Computed values

Zr2CoIrSb2 in #6
functional: DFT-r2SCAN
shear modulus G: 79.3 GPa
modulus of elasticity in tension: 203 GPa
Poisson's ratio σ: 0.28
D_calc: 9.40 g/cm³
hydrostatic bulk modulus: 152 GPa
universal anisotropy index A^U: 0.03

Sc2Zr2Ir3 in #166
functional: DFT-r2SCAN
atomic volume: 19.3 Å3/atom

C15H10O3 in Cc
functional: r2SCAN+rVV10
shortest H–O bond length: 1.01 angstrom
shortest C–H bond length: 1.08 angstrom
shortest C–O bond length: 1.25 angstrom
nearest-neighbour C–C distance: 1.36 angstrom

Ca2In3Sn3 in Pmmm
functional: DFT-r2SCAN
heat of formation: -0.39 eV/atom

Na4Tb3ScS8 in #166
functional: DFT-r2SCAN
heat of formation: -2.10 eV/atom

Cs2YPuSe4 in #10
functional: r2SCAN+rVV10 shifted to the HSE06 gap
RI (long-wavelength limit): 2.26
electronic dielectric constant: 5.12
real refractive index (589 nm): 2.48
birefringence Δn at long wavelengths: 0.137
birefringence at 589 nm: 0.273
photon energy at which the direct absorption coefficient reaches 1 μm⁻¹: 2.10 eV

N3S3F3 in #148
functional: r2SCAN+rVV10 shifted to the HSE06 gap
refractive index for 589 nm light polarised normal to the c axis: 1.87
refractive index n in the crystallographic c direction at λ = 589 nm: 1.73

K6InSn2 in #166
functional: DFT-r2SCAN
⟨ε_2^inter⟩ (800–2500 nm): 10

Ru-1212 (Sr2EuCu2RuO8) in #123
functional: r2SCAN+U
Ru 4d electron count per atom (filled states): 5.6
occupied Ru 4d band center relative to the valence band maximum: -4.82 eV
O 2p electron count per atom (filled states): 5.1
occupied O 2p band center relative to the valence band maximum: -3.00 eV

Sr2Bi3 in Immm
functional: r2SCAN+rVV10
atomic volume: 35.0 Å3/atom
experimental value: Sr2Bi3 (Pnna): volume = 35.03 Å³/atom (diffraction)

Zr2TiZnN in #123
functional: DFT-r2SCAN
zirconium electric field gradient (V_zz): -12.6 ×10²¹ V/m²
zirconium electric field gradient (EFG) asymmetry parameter: 0.12
magnitude of the Zr quadrupole coupling constant: 53.7 MHz
highest ν_NQR(Zr): 16.1 MHz
titanium electric field gradient (V_zz): -11.5 ×10²¹ V/m²
titanium electric field gradient (EFG) asymmetry parameter: 0.00

C12H11Cl2N3Zn in #2
functional: r2SCAN+rVV10
shortest N–H bond length: 1.01 angstrom
shortest C–H bond length: 1.08 angstrom
shortest C–N bond length: 1.30 angstrom
shortest Zn–N bond length: 2.03 angstrom
shortest Zn–Cl bond length: 2.20 angstrom